DFT results

Calculations on Ba8Sn4S15 in Pca21 with DFT (LDA) yield a lattice constant a of 28.089 Å, a lattice constant b of 8.300 Å and a lattice constant c of 24.979 Å.

With DFT-PBE, we obtain for cryolite (Na3AlF6) a lattice constant a of 5.481 Å, a lattice constant b of 5.687 Å, a lattice constant c of 9.604 Å and a cell angle β of 124.64 degrees. When it is measured, a = 5.392, b = 5.601, c = 7.756 Å (monoclinic alpha phase, powder, 5 K, P21/n setting, neutron diffraction, on the paper's own axes).

With DFT-HSE06, we obtain for B6 Eu1 in Pm-3m a lattice constant a of 4.167 Å. As measured, it has a = 4.185 Å (cubic).

Calculations on C40 VSi2 in P6422 with vdW-DF2 yield a lattice constant a of 4.664 Å and a lattice constant c of 6.442 Å. As measured, VSi2 (P6422) has a = 4.562, c = 6.359 Å (hexagonal, CrSi2 type).

Calculations on green phase BaYb2CuO5 with revPBE yield a lattice constant a of 12.227 Å, a lattice constant b of 5.677 Å and a lattice constant c of 7.348 Å. Experiment gives BaYb2CuO5 (Pnma) a = 12.065, b = 5.615, c = 7.057 Å (diffraction, on the paper's own axes).

With optB88-vdW, we obtain for orthorhombic Ba2SiO4 a lattice constant a of 7.526 Å, a lattice constant b of 5.810 Å and a lattice constant c of 10.262 Å. In experiments on it, a = 7.513, b = 5.772, c = 10.225 Å (diffraction, on the paper's own axes).

Calculations on N5 Ta3 in Cmcm with DFT-PBEsol yield a lattice constant a of 3.878 Å, a lattice constant b of 10.215 Å and a lattice constant c of 10.237 Å. When it is measured, a = 3.886, b = 10.212, c = 10.262 Å (diffraction, on the paper's own axes).

Calculations on Heusler Ni2NbGa in Fm-3m with DFT-PBEsol yield a lattice constant a of 5.911 Å. Experimentally, it has a = 5.958 Å (Cu2MnAl type).

Calculations on rock-salt TiN in Fm-3m with r2SCAN0 yield a lattice constant a of 4.204 Å. When TiN (Fm-3m) is measured, a = 4.23 Å.

With optB88-vdW, we obtain for O11 Pb2 Se2 V2 in P-1 a lattice constant a of 6.862 Å, a lattice constant b of 7.210 Å, a lattice constant c of 9.895 Å, a cell angle α of 96.75 degrees, a cell angle β of 92.94 degrees and a cell angle γ of 95.25 degrees.

Calculations on zircon ErVO4 with DFT-PBE yield a lattice constant a of 7.134 Å and a lattice constant c of 6.272 Å. Measurements on it find a = 7.1, c = 6.28 Å (powder XRD).

With DFT-HSE06, we obtain for jacobsite (MnFe2O4) a lattice constant a of 8.508 Å. In experiments on MnFe2O4 (Fd-3m), a = 8.51 Å (spinel, ceramic, fired at 1330 C in air).